Calculated properties

crystal  space group  system  method  result  measured
Rb2MnGeCl6  Fm-3m  transition: Néel  PBE force theorem  paramagnetic Curie temperature θ$_{p}$ (force theorem) -88 K; magnon bandwidth from the magnetic force theorem 8 meV  -
inverse spinel MgCo$_{2}$O$_{4}$  Imma  -  r²SCAN  enthalpy of formation -1.74 eV/atom  -
HgSnPo  P4/nmm  -  r²SCAN+rVV10  shear modulus 11.5 GPa; modulus of elasticity 30.2 GPa  -
Tl$_{2}$GeBr$_{4}$Cl$_{2}$  Imm2  -  r²SCAN, on the structure from rev-vdW-DF2, of the electrons alone  refractive index from the r2SCAN meta-GGA 2.156; r2SCAN birefringence 0.022  -
Li$_{2}$LuTl  Fm$\bar{3}$m  -  r²SCAN  average volume per atom 18.9 Å³/atom  -
Be$_{2}$ZnAs$_{2}$  P$\bar{3}$m1  -  HSE06  calculated energy gap 0.00 eV  -
hexagonal K$_{3}$Bi  P6$_{3}$/mmc  -  HSE06  calculated energy gap 0.48 eV  -
CrVCl2F4  C2/c  -  r²SCAN+U  magnetic moment per atom 0.00 μ_B/atom  -
BaZnO$_{2}$  P3$_{1}$21  -  r²SCAN  average volume per atom 16.8 Å³/atom  volume 16.84 Å³/atom (diffraction)
Rb$_{2}$MgBeF$_{6}$  Fm$\bar{3}$m  -  r²SCAN  magnetic moment per atom 0.00 μ_B/atom  -
WReB$_{8}$  Pmmm  -  r²SCAN  enthalpy of formation -0.11 eV/atom  -
HfFe$_{4}$P$_{12}$  Im$\bar{3}$  -  r²SCAN  calculated energy gap 0.00 eV  -